DFT results

Th4C3As (space group R-3m) was studied in r2SCAN, where its magnetic moment per atom equals 0.00 μ_B/atom.
alpha-selenious anhydride was studied in r²SCAN+rVV10, quasi-harmonic to first order, where its mean linear thermal expansion coefficient at 300 K from r2SCAN equals 26.8 ×10⁻⁶ K⁻¹, its thermodynamic Gruneisen parameter γth at T = 300 K from the r2SCAN meta-GGA equals 1.00 and its αV BT (300 K, r²SCAN) equals 2.15 MPa/K.
LiTiAl6 (space group Fm-3m) was studied in r2SCAN, where its density ρ equals 2.88 g/cc, its energy above the lowest-energy combination of other phases equals 34 meV atom⁻¹, its atomization energy per atom equals 3.72 eV/atom and its N(EF) equals 0.28 per eV per atom.
tetragonal chromium monoboride was studied in PBEsol, where its magnetic moment per atom equals 0.00 μ_B/atom.
Within HSE06, NaZnSnBi (space group P212121) is found to have a theoretical Eg (direct) of 0.51 eV.
Within r2SCAN, NiAl2 (space group Fm-3m) is found to have a magnetic moment per atom of 0.00 μ_B/atom.
In the lab, Ba3Te2O9 (P63/mmc) shows a volume of 15.19 Å³/atom (diffraction). Within r2SCAN, Ba3Te2O9 (space group P63/mmc) is found to have a mean atomic volume of 15.4 Å³/atom.
Al3B8 (space group Cmmm) was studied in r2SCAN, where its heat of formation equals -0.01 eV/atom.
Within isotropic Eliashberg theory in PBEsol, Zr2Nb4In (space group I4/mmm) is found to have a superconducting Tc within the isotropic approximation to Eliashberg theory of 9.8 K.
Within r2SCAN, Mg2TiO3 (space group P-1) is found to have a mean atomic volume of 9.8 Å³/atom.
Within r²SCAN+rVV10, NF3·HF (space group Cm) is found to have a magnetic moment per atom of 0.00 μ_B/atom.
Within Boltzmann equation in r²SCAN+rVV10, ordered Mg0.75Hg0.25Po (space group Pmn21) (temperature: 300) is found to have an average lattice thermal conductivity at 300 K from the Boltzmann transport equation with r2SCAN of 0.59 W/mK, a lowest directional κL at 300 K (r2SCAN, phonon BTE) of 0.51 W/mK, a max/min LTC anisotropy at 300 K (DFT-r2SCAN + BTE) of 1.32, a mean phonon Γ/ω (r2SCAN+vdW, 300 K) of 5.7 % and a wave-like tunneling fraction of the lattice thermal conductivity at 300 K from the Boltzmann transport equation with r2SCAN of 17.10 %.
Experiment gives KScS2 (R-3m) a volume of 22.76 Å³/atom (292 K, diffraction). KScS2 (space group R-3m) was studied in r²SCAN+rVV10, where its mean atomic volume equals 22.7 Å³/atom.
rutile MgF2 (space group P42/mnm) was studied in first-order quasi-harmonic phonons in HSE06 (with r²SCAN's k-mesh correction), where its lowest principal CTE at 300 K (HSE06) equals 9.6 ×10⁻⁶ K⁻¹ and its HSE06 maximum axial CTE magnitude at 300 K equals 13.8 ×10⁻⁶ K⁻¹.
Within r2SCAN, W2Si3 (space group I4/mmm) is found to have a density ρ of 10.98 g/cc, an atomization energy per atom of 6.05 eV/atom and a N(EF) of 0.58 per eV per atom.
Experimentally, PbTe (Fm-3m) has a band gap of 0.31 eV (direct). lead monotelluride (PbTe) (space group P63/mmc) was studied in HSE06, where its theoretical VBM–CBM gap equals 0.97 eV.
In4GeTe5 (space group I4/m) was studied in r²SCAN+rVV10, where its ωp,mid/ωp,max (principal values) equals 0.93, its α_sol (flat surface) equals 40 %, its luminous transmittance in daylight (10 nm film) equals 18 %, its −ε1/ε2 at 633 nm equals 0.00, its spectral reflectance at 633 nm equals 44 % and its absolute reflectance anisotropy between polarizations at 633 nm equals 7 points.
Sm5Bi6 (space group P4/nmm) was studied in r²SCAN+rVV10 (remark: 4f moments left out), where its magnetic moment per atom equals 0.00 μ_B/atom.
Within r2SCAN, Sc3O2S2 (space group P-6m2) is found to have an electron–phonon coupling constant times mean square phonon energy (r2SCAN, including any spin–orbit correction) of 464 meV² and an ω_log of 30.8 meV.
Within r²SCAN+rVV10, FeTaTe3 (space group P21/m) (remark: without scattering by spins) is found to have an aa component of the lattice thermal conductivity tensor at 300 K (BTE with r2SCAN force constants) of 1.58 W/mK, a lattice thermal cond. κ_latt ∥ b (T = 300 K, r2SCAN, Boltzmann eq.) of 7.48 W/mK, a lattice contribution to the c-axis thermal conductivity at 300 K from Boltzmann transport theory at the r2SCAN level of 4.66 W/mK, an average LTC at 300 K excluding isotope scattering, from r2SCAN Boltzmann transport calculations of 4.44 W/mK and a r2SCAN-BTE phonon thermal conductivity at 300 K, maximised over all directions of 7.48 W/mK.
Within PBEsol, the (010) surface plane of Ca2TcC2 (space group Pnma) is found to have a surface energy per unit area of 1.10 J/m2.
Within HSE06, CsRbZnSiTe4 (space group C2/c) (no spin) is found to have a theoretical Eg (direct) of 2.13 eV and a density ρ of 4.08 g/cc.
Tl2AgVO4 (space group C2/c) was studied in r²SCAN+U, where its heat of formation equals -1.45 eV/atom.
Within Boltzmann equation in r²SCAN, Ga2Si2O7 (space group P21/c) is found to have a wave-like tunneling fraction of the lattice thermal conductivity at 300 K from the Boltzmann transport equation with r2SCAN of 3.67 %, a max/min LTC anisotropy at 300 K (DFT-r2SCAN + BTE) of 1.32, a minimum over directions of the r2SCAN lattice thermal conductivity (LTC) at 300 K of 8.70 W/mK, an average frequency-normalised phonon linewidth at 300 K (Boltzmann transport, r2SCAN) of 1.48 % and an average lattice thermal conductivity at 300 K from the Boltzmann transport equation with r2SCAN of 10.19 W/mK.
GdAu3O6 (space group C2/c) was studied in r2SCAN (remark: the magnetic order is undecided), where its magnetic moment per atom equals 0.00 μ_B/atom.
Measurements on BiFeO3 (R3c) find an ordered moment of 3.9 μB (for Fe, give or take 0.2, including the spin that spreads onto neighbouring oxygen, at 5 K, by inelastic neutron scattering, on a single crystal). Measurements on BiFeO3 (rhombohedral, R3c) find a saturation magnetisation of 0.00616 T (film, weak ferromagnetism, from M-H loop). Within r²SCAN+U, rhombohedral BiFeO3 (space group R3c) is found to have a largest site-resolved magnetic moment of 3.89 Bohr magnetons, a volume magnetization μ0M of 0.00 T and a ferromagnetic stabilization energy relative to the lowest competing magnetic order of -210 meV per magnetic atom.
Within r²SCAN+rVV10, the (100) surface plane of ordered Mg0.2Zn0.8S (space group I-4) is found to have a surface energy per unit area of 0.87 J/m2.
Within r2SCAN, Sr2AgSc2Ge2VO12 (space group C2/c) is found to have a mean atomic volume of 13.7 Å³/atom.
Tl3InTe4 (space group I-42m) (temperature: 600, bands: hse06, carriers: electrons, doping: 19) was studied in perturbation theory (r²SCAN), where its ε∞ (AMSET input) equals 13.6.
Within r2SCAN, ZnAu2O2 (space group P41212) is found to have a density ρ of 11.28 g/cc, an atomization energy per atom of 3.37 eV/atom and a N(EF) of 0.016 per eV per atom.
BaLa2MnTeS4 (space group I4/mcm) was studied in r2SCAN, where its rigidity modulus equals 25 GPa and its Young's modulus (Y) equals 64 GPa.
CdGa2GeAs4 (space group I-42m) (temperature: 300) was studied in HSE06, where its largest principal value of the lattice thermal conductivity tensor at 300 K (HSE06, phonon BTE) equals 14.28 W/mK, its average isotopically pure lattice thermal conductivity at 300 K (BTE, HSE06) equals 14.26 W/mK, its four-phonon scattering fraction for heat-carrying phonons at 300 K (BTE, HSE06) equals 9.1 %, its MFP below which phonons contribute 50% of κ_lat at 300 K (HSE06, BTE) equals 209.2 nm, its HSE06 lattice thermal conductivity in the a direction at 300 K from the phonon BTE equals 14.28 W/mK and its lattice thermal conductivity along the b axis at 300 K from the Boltzmann transport equation with HSE06 equals 14.28 W/mK.